Crystal, Space group, Case, Functional, Result, expt.
Fe3Pd, Fm-3m, -, r2SCAN, mass density 8.83 g cm⁻³; cohesive energy 4.51 eV per atom; electronic density of states at the Fermi level N(EF) 0.62 per eV per atom, -
Ag2GaBS4, I-4, (121) surface, r²SCAN+rVV10, E_surf 0.69 J m⁻², -
cubic CdO4Sc2, #227, -, r²SCAN+rVV10, modulus of rigidity 58 GPa; Young's modulus 156 GPa, -
Ni2Ru, Immm, -, OFR2, calculated band gap Eg 0.00 eV, -
cubic ordered Cd0.25Zn0.75S, #215, -, "a model fitted to full electron-phonon transport (PBEsol, on bands fitted to HSE06's, with spin-orbit coupling)", "maximum p-type power factor (direction-averaged, from a model fitted to full matrix elements) 11 μW/(cm K²)", -
orthorhombic CHf3Si, #63, -, r²SCAN+rVV10, spectral width of the hyperbolic region 0.00 eV; C*ab 1; CIE 1976 lightness (L*) 71; a* value 1; b* value -1; smallest eigenvalue of the plasma frequency tensor 3.26 eV, -
wolframite-type MnMoO4, -, -, r²SCAN+U, "MFP above which phonons contribute half of κL at 300 K from the Boltzmann transport equation with r²SCAN+U 11.5 nm; Γ_4ph/Γ_total of heat-carrying phonons at 300 K (r2SCAN+U, BTE) 5.9 %", -
trigonal MnS4Zn3, #156, -, r²SCAN+U, largest atomic magnetic moment 4.24 Bohr magnetons; saturation magnetic polarisation Js 0.00 T; energy change from FM to the most stable non-FM ordering -83 meV per magnetic atom, -
Ba2PdO3, Immm, -, rev-vdW-DF2, cell volume per atom 17.4 Å3/atom, volume = 17.39 Å³/atom (diffraction)
monoclinic Bi3S6Sc, #11, -, HSE06, net magnetic moment μ 0.00 Bohr magnetons per atom, -
monoclinic O4ScY, #8, -, "an independent-particle absorption spectrum (r²SCAN, shifted to HSE06's gap)", calculated absorption onset relative to the band gap 0.21 eV; birefringence at 589 nm 0.148; index of refraction n for 589 nm light 1.99, -
ScNbO4, Cmcm, -, r2SCAN, formation enthalpy -3.31 eV per atom, -
monoclinic Ge2Li4N6Sr3, #12, -, HSE06, calculated band gap Eg 3.39 eV, -
orthorhombic IrSc3Si3, #62, -, r2SCAN, formation enthalpy -1.04 eV per atom, -
tetragonal CuGa5S8, #111, -, r2SCAN, "largest eigenvalue of κ_lat (r2SCAN, phonon BTE, T = 300 K) 10.58 W/m·K", -
monoclinic Cu2SiS3, Cc, "temperature: 300, mass of: Si, mass: 72.6", "Boltzmann equation in r²SCAN, with Si's mass set to 72.6", "average lattice thermal conductivity at 300 K (BTE, r2SCAN) with the atomic mass of one element changed 5.28 W/m·K; r2SCAN Boltzmann-transport lattice thermal conductivity κl along the best-conducting direction at 300 K after mass substitution on one element 5.79 W/m·K; lowest directional κL at 300 K (r2SCAN, phonon BTE, mass of one element altered) 5.02 W/m·K; lattice thermal conductivity anisotropy κ_max/κ_min at 300 K with one element's mass changed (BTE, r2SCAN) 1.15; mean phonon thermal conductivity of the isotopically pure crystal at 300 K from the Boltzmann transport equation in r2SCAN, with the mass of one element altered 5.30 W/m·K; average frequency-normalised phonon broadening at 300 K from Boltzmann transport in r2SCAN with a modified mass for one element 3.65 %", -
Cu2ZnSnS4, Pmn21, -, "strained cells' levels (r²SCAN, without spin-orbit coupling)", deformation potential constant for holes 1.9 eV, -
cubic RhSbTe, #198, -, strained cells' stresses (r²SCAN), longitudinal elastic modulus (AMSET input) 210 GPa, -
Zn3Ti2O7, Cmc21, (110) surface, r2SCAN, VBM depth below vacuum 6.79 eV, -
TaW2, I4/mmm, -, r2SCAN, compression modulus 280 GPa, -
tetragonal GaHg2LiS4, #121, -, r2SCAN, mass density 5.49 g cm⁻³; signed distance to the hull of all other phases (positive above) 21 meV per atom; cohesive energy 2.84 eV per atom, -
monoclinic Bi2BrS4Sc, #12, -, r²SCAN+rVV10, formation enthalpy -1.08 eV per atom, -
Ag2PbSeS2, Cmc21, (110) surface, r²SCAN+rVV10, E_surf 0.22 J m⁻², -
BaNi2(AsO4)2, R-3, -, "HSE06, on the structure from r²SCAN+U", electronic contribution to the dielectric constant 3.33, -